First-principles data

- monoclinic SbAsP2 (space group Cm): rVV10 volume 26.2 Å³/atom
- BaCaSe2 (space group P63/mmc): MACE-MPA-0 (machine-learned potential) volume 31.6 Å³/atom
- Al6P5As (space group P-4m2), +1.6% uniaxial strain along [001]: SOGGA11 volume 20.9 Å³/atom
- orthorhombic CSi2Ge3 (space group Imm2): PET-OMAD-S (machine-learned potential) volume 17.7 Å³/atom
- hexagonal LaNi2Ag3 (space group P6/mmm): HSE03+SOC volume 18.4 Å³/atom
- rhombohedral Ti2W3 (space group R-3m): LDA volume 15.3 Å³/atom
- hexagonal WMo3Ru4 (space group P-6m2): HISS volume 14.2 Å³/atom
- rhombohedral Sn3Ge3N8 (space group R-3m): GGA-PBEsol volume 11.6 Å³/atom
- hexagonal Zr4InAl (space group P-6m2): MACE-MPA-0 (machine-learned potential) volume 21.4 Å³/atom
- tetragonal LuAu2Si2 (space group I4/mmm): PET-OMat-S (machine-learned potential) volume 18.4 Å³/atom
- rhombohedral Mg2GaBiO6 (space group R3), -3% (10-10) biaxial strain: SevenNet-l3i5 (machine-learned potential) volume 11.1 Å³/atom
- monoclinic HfSeHI (space group Cm): r2SCAN+D3(BJ) volume 20.5 Å³/atom
- cubic MgCd3O4 (space group P-43m), uniaxial strain ε = +0.75% along [110]: MACE-MPA-0+D3(BJ) (machine-learned potential) volume 15.3 Å³/atom
- tetragonal TiPt6Pd (space group P4/mmm), at 15 gigapascals: r²SCAN volume 14.3 Å³/atom
- monoclinic YNaS2 (space group P2/m): r²SCAN volume 24.0 Å³/atom; vs measured: YNaS2 (R-3m): volume 22.49 Å³/atom (302 K, diffraction)
- tetragonal Ba2Zn2AsSbF2 (space group P4mm): PET-MAD-S 1.6 (machine-learned potential) volume 22.8 Å³/atom
- HfRu2TiO8 (space group Cmm2): PET-OMAD-S (machine-learned potential) volume 10.9 Å³/atom
- rhombohedral bismuth sesquioxide (Bi2O3) (space group R-3c): LDA volume 15.4 Å³/atom; vs measured: Bi2O3 (P-421c): volume 16.91 Å³/atom (diffraction)
- monoclinic GaY2ScN4 (space group Cm): mBEEF volume 12.9 Å³/atom
- tetragonal K2ZrBr5I (space group I4mm): r²SCAN volume 36.0 Å³/atom
- orthorhombic TaIr5 (space group Cmmm), +0.75% (001) biaxial strain: r²SCAN volume 14.8 Å³/atom
- monoclinic Ti4Co7Ni (space group P2/m), at 20 gigapascals: OFR2 volume 10.9 Å³/atom
- OsB (space group I41md): PET-OMAD-S (machine-learned potential) volume 10.3 Å³/atom
- tetragonal AlBN2 (space group P-4m2), at 7.5 gigapascals: r²SCAN volume 7.9 Å³/atom
- FeS (space group P4/nmm), +1% uniaxial strain along [100]: HSE06+D3(BJ) volume 14.8 Å³/atom; vs measured: unstrained FeS (P4/nmm): volume 17.03 Å³/atom (298 K, diffraction)
- trigonal SnGeSi (space group P3m1): LDA volume 24.5 Å³/atom
- tetragonal V2Pd5Pt (space group I4/mmm): r²SCAN (remark: not the ground state) volume 14.6 Å³/atom
- monoclinic AgAlSTe (space group Cc): optB86b-vdW volume 25.5 Å³/atom
- hexagonal Y2Ni2GeSi (space group P-6m2): GGA-PBEsol volume 17.5 Å³/atom
- tetragonal Sn3Si2 (space group I4_1/amd): HISS volume 28.0 Å³/atom
- hexagonal LaIr3Rh2 (space group P6/mmm): r²SCAN volume 17.5 Å³/atom
- Ti2CoPb (space group F-43m): EAM (force field) volume 19.5 Å³/atom